With SCAN, we obtain for alpha-GeSe (pressure: 2 GPa) a calculated min. direct gap of 0.848 eV. Experimentally, GeSe (orthorhombic layered, Pnma) at ambient pressure has a smallest direct gap of 1.21 eV (300 K, photoreflectance).
Calculations on BaZrPbO₅ (space group C2/c) with HSE06 yield a calculated min. direct gap of 2.669 eV and a median optical excitation energy of 8.602 eV.
Calculations on SrPb₂Br₆ (space group R3̄m) (at the lattice parameters of CaPb₂Br₆) with rev-vdW-DF2 yield a calculated min. direct gap of 2.562 eV.
Calculations on ZnCdHg₄S₂Se₄ (space group Cm) (under biaxial strain of +1.5% in the (100) plane) with revPBE0 yield a calculated min. direct gap of 1.217 eV.
With HSE06, we obtain for Li₂PbF₆ (space group P321) a calculated min. direct gap of 5.499 eV.
With CAM-B3LYP, we obtain for Cd5Zn3Se6Te2 (space group R3m) a calculated min. direct gap of 2.950 eV.
Calculations on FePtSb₆ (space group C2/m) with TPSSh yield a calculated min. direct gap of 0.442 eV.
With HSE06, we obtain for Cu₂ZnGeS₄ (space group Ama2) (under biaxial strain of -1% in the (001) plane) a calculated min. direct gap of 1.688 eV, a median optical excitation energy of 6.876 eV, a ΔE vs. the undeformed cell of 1.338 meV/atom and an avg. in-plane stress (+ = tension) of -1.069 GPa. When unstrained Cu2ZnGeS4 (Pmn21) is measured, the smallest direct gap is 2.38 eV (300 K, electrolyte electroreflectance).
Calculations on Li₂HgSnS₂Te₂ (space group C2) (applied [010]–[001] shear of +3.6%) with LC-ωPBE yield a calculated min. direct gap of 6.354 eV.
Calculations on Mg₂RuH₆ (space group Fm3̄m) with MS2 yield a calculated min. direct gap of 3.655 eV.
Calculations on KCdPS4 (space group I-4) with TASK yield a calculated min. direct gap of 4.127 eV.
With r2SCAN, we obtain for orthorhombic-I ZrO₂ (space group Pbca) (under biaxial strain of +0.8% in the (001) plane) a calculated min. direct gap of 4.361 eV. In experiments on unstrained ZrO2 (monoclinic, P21/c), the smallest direct gap is 5.3 eV (electron energy loss spectroscopy).
With evGW0@r2SCAN, we obtain for LiC2Se2 (space group C2/m) a calculated min. direct gap of 2.022 eV.
With PBEsol0, we obtain for scheelite-type RbReO₄ (under biaxial strain of +3% in the (100) plane) a calculated min. direct gap of 6.441 eV.
With HSE06, we obtain for CaOF (space group C2/m) ((001)-plane biaxial strain: +3.6%, cell clamped out of plane) a calculated min. direct gap of 5.998 eV and an avg. in-plane stress (+ = tension) of 6.103 GPa.
Calculations on Sr3GeO (space group Pnma) (at 4 GPa) with MN12-SX yield a calculated min. direct gap of 0.671 eV and a median optical excitation energy of 2.841 eV.
Calculations on HfZrSi₂O₈ (space group Pm) with HSE06 yield a calculated min. direct gap of 6.067 eV.
With HSE06, we obtain for BaAgAsO₄ (space group P4̄2c) a calculated min. direct gap of 3.744 eV and a median optical excitation energy of 11.08 eV.
With HSE06, we obtain for Zn₂Si₂PSb₂As (space group C2) (under biaxial strain of +3% in the (001) plane) a calculated min. direct gap of 0.852 eV, a ΔE vs. the undeformed cell of 16.25 meV/atom and an avg. in-plane stress (+ = tension) of 3.623 GPa.
With r2SCAN, we obtain for BaAl₂GeO₆ (space group R3̄) a calculated min. direct gap of 4.821 eV.
Calculations on RbCl₂ (space group I4/mmm) (under biaxial strain of -1.5% in the (110) plane) with HSE06 yield a calculated min. direct gap of 4.188 eV, a harmonic average of the effective mass of holes over crystal directions of 1.509 m_e, a ΔE vs. the undeformed cell of 1.143 meV/atom and an avg. in-plane stress (+ = tension) of -0.324 GPa.
Calculations on WSe2 (space group P-6m2) (at 4 GPa) with DD-r2SCANH yield a calculated min. direct gap of 2.283 eV. In the lab, WSe2 (2H, P63/mmc) at ambient pressure shows a smallest direct gap of 1.78 eV (single crystal, 117 K, A exciton series limit, n = 2 to 5, thickness above 200 nm, exciton absorption series).
Calculations on CsYbF₃ (space group Pm3̄m) with HLE17 (remark: 4f levels left out) yield a calculated min. direct gap of 9.399 eV.
Calculations on Ba₃SrNb₂O₉ (space group P3̄m1) (-1.2% strain applied along the [112̄0] axis) with B3PW91 yield a calculated min. direct gap of 4.845 eV.